First-principles data

compound; symmetry; case; functional; remark; result; measured
zinc silicate phase III; -; -1% (010) biaxial strain; rigid-ion Morse (force field); -; V/N 12.0 A^3/atom; unstrained Zn2SiO4 (R-3): volume = 12.52 Å³/atom (diffraction)
intermetallic VRhZn; P4/nmm, tetragonal; -1% (001) biaxial strain; r²SCAN; doubtful: the average over energy may be far from the value at the Fermi level itself, and can even change the other way; density of electronic states g(E) within roughly 0.2 eV on either side of the Fermi level 0.621 states/eV per atom; -